DFT results

When Cu2SnSiO6 [Pmm2] (+0.75% shear strain between [100] and [010]) is calculated with N12 (remark: not the ground state), the magnetization M is 0.20 Bohr magnetons per atom.
When Ti2AlC [R-3m] (-1.5% biaxial strain in the (11-20) plane) is calculated with hybrid DFT (HSE06), the density of states within about 0.2 eV of the Fermi energy is 0.240 states/eV per atom, the average electron speed at the Fermi level is 5.746 10⁵ m/s, the strain energy per atom is 7.058 meV/atom and the mean biaxial stress (tension positive) is -5.606 GPa.
We ran GW (G0W0@HSE06) on SrMg2PAs [P3m1] (on the lattice of CaMg2PAs) and found that its computed minimum direct band gap is 3.338 eV.
When wurtzite BeO [P6_3mc] (-2% biaxial strain in the (10-10) plane) is calculated with hybrid DFT (HSE06), the computed minimum direct band gap is 9.872 eV. As measured, unstrained BeO (P63mc) has a band gap of 10.5 eV.
We ran AM05 on Hf2BSe [R3m] (remark: doubtful: it includes the strain energy of another functional's geometry) and found that its enthalpy of formation is -1.06 eV atom⁻¹.
When LiO [P4_2/mnm] (at 3 GPa) is calculated with hybrid DFT (HSE06), the computed energy band gap is 5.47 eV. In experiments on LiO (P63/mmc) at ambient pressure, the optical gap is 3.0 eV (powder, 295 K, UV/Vis diffuse reflectance).
When Zn2Sn2P3Sb [C2] is calculated with DFT-PBEsol (remark: doubtful: the gap is so narrow that the bands may be inverted), the hole eff. mass (directional harmonic avg.) is 0.078 m₀.
We ran SG4 on In6P3AsSb2 [P3m1] and found that its VRH shear modulus G is 23.53 GPa, its VRH Young's modulus is 61.75 GPa, its elastic stiffness coefficient c11 is 89.54 GPa, its elastic stiffness coefficient c12 is 40.04 GPa, its elastic stiffness coefficient c13 is 32.68 GPa and its elastic stiffness coefficient c33 is 102.8 GPa.